Simulation summary

PET-OMat-S (machine-learned potential) predicts that Al$_5$Ta (R$\bar{3}$c) (under uniaxial strain of +0.75% in the [0001] direction) has a volume of 16 Å³/atom.

PBE gives SnZrSr$_2$O$_6$ (I4/m) (remark: without LO-TO splitting) a highest zone-center phonon frequency of 751 cm-1.

GFN1-xTB (tight binding) gives wurtzite AlAs (P63mc) (-0.75% uniaxial strain along [1-100]) a lowest optical phonon at the zone centre (negative if imaginary) of 36.87 cm⁻¹.

PBE predicts that ZnCNi$_3$ (Pm$\bar{3}$m) has a lattice constant a of 3.769 Å, a density of 7.862 g/cm³, a mean distance to the nearest neighbour of 2.041 Å, a shortest distance from Zn to its first shell of neighbours of 2.665 Å and a longest distance from Zn to its first shell of neighbours of 2.665 Å.

PBEsol predicts that SrTiO2Se (Pmm2) has a hole mass (harmonic mean over directions) of 0.325 m_e.

PBE gives VTiO$_4$ (I$\bar{4}$m2) (initial symmetry I$\bar{4}$m2) a density of states within about 0.2 eV of the Fermi level of 0.548 states/eV per atom, a spin polarisation near the Fermi level of 95.45 % and a largest spin moment on one atom of 0.978 μB.

PET-OMat-S (machine-learned potential) gives Fe$_4$TaSc (P6$_3$mc) a shear modulus (Hill average) of 64.46 GPa, a Young's modulus (Hill average) of 159.1 GPa, an elastic constant C11 of 185.6 GPa, an elastic constant C12 of 50.11 GPa, an elastic constant C13 of 52.63 GPa and an elastic constant C33 of 219.6 GPa.

rVV10 predicts that SiSn (Pmma) (biaxial ε$_∥$ = +1.5%, (001) plane) (remark: doubtful) has a density of states within about 0.2 eV of the Fermi level of 0.065 states/eV per atom.

PBE gives Al$_3$GaN$_2$P$_2$ (Pm) a volume of 15 Å³/atom.

PET-MAD-S 1.6 (machine-learned potential) predicts that InAuSe$_2$ (P3m1) has an elastic constant C44 of 4.66 GPa, a Poisson's ratio (Hill average) of 0.390, a longitudinal speed of sound in a polycrystal of 2.883 km/s, a transverse speed of sound in a polycrystal of 1.224 km/s and an elastic Debye temperature of 135.6 K.

CHGNet 0.3.0 (machine-learned potential) predicts that a free-standing 2D crystal of WSSe (-1.5% in-plane biaxial strain) (remark: without LO-TO splitting) has a highest zone-center phonon frequency of 395 cm-1.

BLYP+D3 gives AlGa$_3$As$_4$ (Pm) a calculated band gap of 0.7 eV. As measured, Ga0.75Al0.25As (alloy, F-43m) has a band gap of 1.81 eV (film, 300 K, direct, reflectivity).

PET-OMat-S (machine-learned potential) predicts that Zn$_5$S$_3$Te$_2$ (R3m) has a formation energy of -0.6 eV/atom.

CHGNet 0.3.0 (machine-learned potential) gives a free-standing 2D crystal of Ga$_2$SeS (+2% in-plane biaxial strain) a lowest optical phonon at the zone centre (negative if imaginary) of -77.97 cm⁻¹.

PET-OMat-S (machine-learned potential) predicts that niobium arsenide (I4$_1$md) has an elastic constant C44 of 92.92 GPa, a Poisson's ratio (Hill average) of 0.272, a longitudinal speed of sound in a polycrystal of 5.950 km/s, a transverse speed of sound in a polycrystal of 3.328 km/s and an elastic Debye temperature of 421.9 K. As measured, it has a Debye temperature of 450 K (Weyl semimetal phase, single crystal, calorimetric, thermal relaxation calorimetry).

PBE gives Cr$_2$Mo$_2$CN$_3$ (P3m1) (remark: doubtful) a formation energy of -0.4 eV/atom.